compound	space group	case	functional	remark	result	measured
As2Se3	C2/m	+3% uniaxial strain along [100], other dimensions held	PET-OMat-S+D3(BJ) (machine-learned potential)	-	lowest zone-center optical phonon frequency (negative if imaginary) 53.38 cm^-1	-
Ag2CuSiTe4	I-42m	uniaxial strain ∥ [001]: +1%	PET-OMAD-S (machine-learned potential)	without LO-TO splitting	highest phonon wavenumber at q = 0 (without LO–TO splitting) 325 cm^-1	-
RaSrPd2O6	P3m1	-	r²SCAN+D3(BJ)	-	m_e* 3.42 m₀	-
Co4N	Pm-3m	-	r²SCAN+SOC	-	total magnetic moment per atom 1.3 μB/atom	-
Pd4SnBi	F-43m	on the lattice of Ag4SnBi	DFT (PBEsol)	-	density of states N(E) averaged over approximately E_F ± 0.2 eV 1.160 states/eV per atom	-
RbCuTe	P-6m2	at the lattice parameters of KCuTe	hybrid DFT (HSE06)	-	calculated min. direct gap 1.908 eV	-
ordered CsK0.5Na1.5H2F	C2	-	DFT (PBEsol)	-	m_e* 0.69 m₀	-
GaN	P42/mnm	-	DFT (PBEsol)	-	calculated bandgap energy 1.9 eV	GaN (adamantine): band gap = 3.4 eV (300 K)
TiMo6	R-3m	at the lattice parameters of VMo6	DFT (PBEsol)	-	density of states N(E) averaged over approximately E_F ± 0.2 eV 0.501 states/eV per atom	-
SrAg2S2	I4/mmm	-	DFT (LDA)	doubtful	m_h* (harmonic average over directions) 1.142 m₀	-
Ba2ErPO6	Fm-3m	uniaxial strain ∥ [110]: +1.6%	BLYP+U	-	maximum local spin moment 2.941 μB	-
ZrTiGe2Sb2	P4mm	-	hybrid DFT (HSE06)	-	formation enthalpy -0.6 eV/atom	-
ordered ZrPtSe3.5Te0.5	P3m1	+1.5% strain along the [1-100] axis, no transverse cell relaxation	r²SCAN+rVV10	-	density of states N(E) averaged over approximately E_F ± 0.4 eV 0.201 states/eV per atom	-
L12 Fe3Ga	Pm-3m	+3% shear strain between [001] and [110]	vdW-DF-cx	-	density of states N(E) averaged over approximately E_F ± 0.2 eV 0.569 states/eV per atom; Fermi-surface average of v_F 2.658 10⁵ m/s; spin polarization near the Fermi level -5.84 %; maximum local spin moment 2.304 μB; ΔE vs. the undeformed cell 4.322 meV/atom; σ_shear 3.952 GPa	unstrained Fe3Ga (Fm-3m): ordered moment = 2.5 μB (for Fe)
LaCu2BiO2Se2	P4mm	+0.5% (100) biaxial strain	DFT (r2SCAN)	-	volume 18 Å³/atom	-
Sr4PBiO	I4mm	-	MACE-MPA-0+D3(BJ) (machine-learned potential)	-	formation enthalpy -1.6 eV/atom	-